{"formula": "rhombohedral Rb₂TeCl₃Br₃", "sg": "R3m, no. 160", "case": "+4.5% uniaxial deformation along [112̄0]", "xc": "GGA-PBEsol", "mean atomic volume [Å^3/atom]": 33}
{"formula": "cubic LiAuCuGa", "sg": "F4̄3m, no. 216", "xc": "PET-OMat-S (machine-learned potential)", "mean atomic volume [Å^3/atom]": 14}
{"formula": "TlGaSeTe", "sg": "Fmmm", "case": "+1% uniaxial strain along [100]", "xc": "GGA-PBE", "mean atomic volume [Å^3/atom]": 30}
{"formula": "LaPbAlNbO6", "sg": "F-43m", "xc": "r²SCAN", "mean atomic volume [Å^3/atom]": 12}
{"formula": "cubic Ta₂MoCd", "sg": "Fm3̄m, no. 225", "xc": "GGA-PBEsol", "mean atomic volume [Å^3/atom]": 17}
{"formula": "TiW2NbSi4", "sg": "Pmm2", "case": "+0.8% uniaxial strain along [100]", "xc": "PET-OMat-S (machine-learned potential)", "mean atomic volume [Å^3/atom]": 15}
{"formula": "L12 Ag₃In", "sg": "Pm3̄m, no. 221", "xc": "GGA-PBE", "mean atomic volume [Å^3/atom]": 19, "lab value": "volume = 17.79 Å³/atom (diffraction)"}
{"formula": "triclinic In₂Ga₃AlAs₆", "sg": "P1, no. 1", "case": "+1.2% isotropic strain within the (001) plane", "xc": "r²SCAN", "mean atomic volume [Å^3/atom]": 25}
{"formula": "monoclinic CoZn₃O₄", "sg": "Pm, no. 6", "xc": "MACE-MPA-0 (machine-learned potential)", "mean atomic volume [Å^3/atom]": 12}
{"formula": "orthorhombic AlB₅As₆", "sg": "Amm2, no. 38", "xc": "vdW-DF", "remark": "doubtful: it relaxed to a cell whose proportions differ from the given one's by over 8%", "mean atomic volume [Å^3/atom]": 22}
{"formula": "triclinic ordered YGaAl₀.₅In₀.₅N₃", "sg": "P1, no. 1", "case": "+1.5% uniaxial deformation along [001]", "xc": "PET-OMAD-S (machine-learned potential)", "mean atomic volume [Å^3/atom]": 14}
{"formula": "ZnTe", "sg": "F-43m", "xc": "LAK", "mean atomic volume [Å^3/atom]": 30, "lab value": "volume = 28.08 Å³/atom (diffraction)"}
{"formula": "monoclinic Ga₃PAs₂", "sg": "Cm, no. 8", "case": "-1% uniaxial deformation along [010]", "xc": "GGA-PBE", "mean atomic volume [Å^3/atom]": 23}
{"formula": "rhombohedral CuInSe₂ (copper indium diselenide)", "sg": "R3m, no. 160", "case": "-1.5% isotropic strain within the (101̄0) plane", "xc": "MACE-MPA-0 (machine-learned potential)", "mean atomic volume [Å^3/atom]": 25, "lab value": "unstrained CuInSe2 (I-42d): volume = 24.26 Å³/atom (diffraction)"}
{"formula": "tetragonal Pb₂MnN₂", "sg": "I4/mmm, no. 139", "xc": "rev-vdW-DF2", "mean atomic volume [Å^3/atom]": 19}
{"formula": "tetragonal MgS₃", "sg": "P4̄2₁m, no. 113", "xc": "WC", "mean atomic volume [Å^3/atom]": 22}